## ScCu₂InO₄ [C2/m]
HSE06 results
calculated band gap: 2.55 eV

## Ga₃AlP₃As [Cm], (001) in-plane biaxial strain of -1.5%
PBE+D3(BJ) results
calculated band gap: 1.33 eV

## WMoSi4 [P2], -2.4% biaxial strain in the (001) plane
r2SCAN results
calculated band gap: 0.00 eV

## hexagonal perovskite rubidium nickel chloride
PBE results
calculated band gap: 1.17 eV

## cubic perovskite calcium tin oxide
PBE0@PBE results
calculated band gap: 4.65 eV
expt.: CaSnO3 (orthorhombic perovskite): band gap 4.4 eV

## VNb₂TaO₈ [Cmmm]
PBE results
calculated band gap: 0.00 eV

## ordered Cd₀.₅Hg₀.₅Te [R3m], +4.5% axial strain along [0001] at fixed cross-section
PBEsol results
calculated band gap: 0.00 eV

## BiRuO₃ [R3c]
vdW-DF-cx results
calculated band gap: 0.00 eV

## CsGaF₄ [I-4m2]
r2SCAN results
calculated band gap: 6.67 eV

## Li₂CuSb [F-43m]
GW (G0W0@LDA) results
calculated band gap: 0.80 eV

## Pb₃SnTi₂O₉ [P4/mmm]
PBE+U results
calculated band gap: 2.36 eV

## GeBi₂Se₂Te₂, 2D sheet
HSEsol results
calculated band gap: 0.63 eV

## SnGe₂Si₃N₈ [C2], (001) in-plane biaxial strain of +2%, no out-of-plane cell relaxation
WC results
calculated band gap: 1.99 eV

## TaVO₅ [I4mm]
PBEsol results
remark: doubtful: the gap is so narrow that the bands may be crossed or inverted
calculated band gap: 0.14 eV

## cubic BaZrO3 [Pm-3m], -1.6% biaxial strain in the (110) plane
PBE results
calculated band gap: 3.06 eV
expt.: unstrained BaZrO3 (Pm-3m): band gap 4.93 eV (powder, diffuse reflectance)

## cubic perovskite calcium manganate, at 2.5 GPa
LDA+U results
calculated band gap: 0.64 eV
expt.: CaMnO3 (Pnma) at ambient pressure: band gap 1.55 eV (onset of optical conductivity)

## TlAlH₄ [C2/c]
r2SCAN results
calculated band gap: 1.52 eV

## AlB₇N₈ [Cm], (001) in-plane biaxial strain of +3%
PBE+D3(BJ) results
calculated band gap: 3.71 eV

## Tl2Ga2SSe3, sheet
PBEsol results
calculated band gap: 1.06 eV

## rocksalt gallium(III) nitride [Fm-3m]
PBE results
calculated band gap: 0.62 eV
expt.: GaN (phase not stated): band gap 3.4 eV (direct, approximate)

## RuSe₂ (ruthenium diselenide) [Pnnm]
GW (G0W0@PBEsol) results
calculated band gap: 0.62 eV
expt.: RuSe2 (Pa-3): optical gap 1.0 eV (300 K, direct)

## ordered Si₀.₅Ge₀.₅O₂ [F-43m]
HSE06 results
calculated band gap: 5.78 eV

## In3PAs2 [P3m1], -2% uniaxial strain along [0001]
HSE06 results
remark: doubtful: the step to a band edge, which was taken from another method's bands, may not hold here
calculated band gap: 0.19 eV
expt.: unstrained In3PAs2 (alloy, F-43m): band gap 0.7 eV (0 K, transmission edge and photoluminescence)

## InGa₃Al₂N₆ [P3m1], (0001) in-plane biaxial strain of -2.25%
HSE06@PBE results
calculated band gap: 2.09 eV